Compound  Symmetry  System  measured  Theory  Remark  Calculated E$_{gap}$ [eV]
rock-salt PbTe  Fm-3m  +1.5% uniaxial strain along [001]  unstrained PbTe (Fm-3m): band gap = 0.3 eV (298 K)  HSE03  -  1.10
4H-SiC  P6$_{3}$mc, No. 186  +4.5% (0001) biaxial strain, out-of-plane dimension fixed  unstrained SiC (4H, P63mc): band gap = 3.23 eV (300 K)  r²SCAN  -  2.30
TiCoSi  Pnma  +3% uniaxial strain along [010]  -  optB88-vdW  -  0.00
VN  P63/mmc  -1% biaxial strain in the (0001) plane  unstrained VN (NaCl type, Fm-3m): band gap = 0 eV (a metal, no gap)  rSCAN  -  0.00
anatase TiO$_{2}$  I4$_{1}$/amd, No. 141  P = 4 GPa  TiO2 (anatase, I41/amd) at ambient pressure: band gap = 3.15 eV  GGA-PBE  -  2.03
La$_{2}$PbS$_{4}$  I$\bar{4}$2d, No. 122  -  -  HSE06@PBE  -  3.34
ordered Sn$_{0.25}$Ge$_{0.75}$  P$\bar{6}$m2, No. 187  +2% (0001) biaxial strain, out-of-plane dimension fixed  -  B3PW91  doubtful  0.32
HfTi$_{5}$C$_{3}$N$_{3}$  Pm, No. 6  -  -  GGA-PBE  -  0.00
BN  F-43m  -  band gap = 6.0 eV (cubic)  GFN1-xTB (tight binding)  -  9.76
GeSi$_{6}$  R3m, No. 160  -  -  GFN1-xTB (tight binding)  -  0.33
MoReS2Se2  P-6m2  +1.5% uniaxial strain along [11-20]  -  optB88-vdW  -  0.00
ordered Sn$_{0.125}$Ge$_{0.875}$  Pmm2, No. 25  biaxial ε$_{∥}$ = -1.6%, (001) plane  Sn0.125Ge0.875 (alloy, Fd-3m): band gap = 0.49 eV (film, 4 K, photoluminescence peak)  GFN1-xTB (tight binding)  -  0.00
ordered Ge$_{1.5}$Si$_{1.5}$N$_{4}$  R3, No. 146  biaxial ε$_{∥}$ = -2.4%, (0001) plane  -  r²SCAN  -  3.74
Nb$_{2}$WMoS$_{8}$  Cm, No. 8  biaxial ε$_{∥}$ = -3.6%, (100) plane  -  PBE+D3(BJ)  -  0.00
TaNbO$_{5}$  Pm, No. 6  -  -  PBEsol+U  -  1.67
GaBNP  P3m1, No. 156  -  -  GW (G₀W₀@PBE)  -  1.45
Ag2InSn  Cmmm  -1% biaxial strain in the (010) plane  -  r2SCAN+rVV10  -  0.00
Li$_{8}$GeO$_{6}$  R$\bar{3}$, No. 148  biaxial ε$_{∥}$ = +1.6%, (0001) plane  -  HSE06  -  5.84
cubic perovskite CsCdCl$_{3}$  -  -  CsCdCl3 (P63/mmc): optical gap = 4.75 eV (optical absorption)  RPBE  -  1.70
ordered MoS$_{1.5}$Se$_{0.5}$  P2$_{1}$/m, No. 11  uniaxial strain ∥ [010]: +1.5%, transverse dimensions constant  MoS1.5Se0.5 (alloy, P63/mmc): optical gap = 1.79 eV (1 layer, photoluminescence)  r2SCAN+rVV10  -  0.79
NaOH  R3m, No. 160  -  -  HSEsol  -  5.17
Zr$_{3}$MoN$_{4}$  Cmmm, No. 65  P = 3 GPa  -  PBE+rVV10L  -  0.00
ordered Mg$_{0.5}$Zn$_{0.5}$O  P$\bar{4}$m2, No. 115  biaxial ε$_{∥}$ = +1.2%, (001) plane  Mg0.5Zn0.5O (alloy): band gap = 4.5 eV (film, metastable solid solution)  HSE06@PBE  -  3.60
In2GaAlSe6  R3  +3% uniaxial strain along [0001]  -  GGA-PBEsol  -  0.00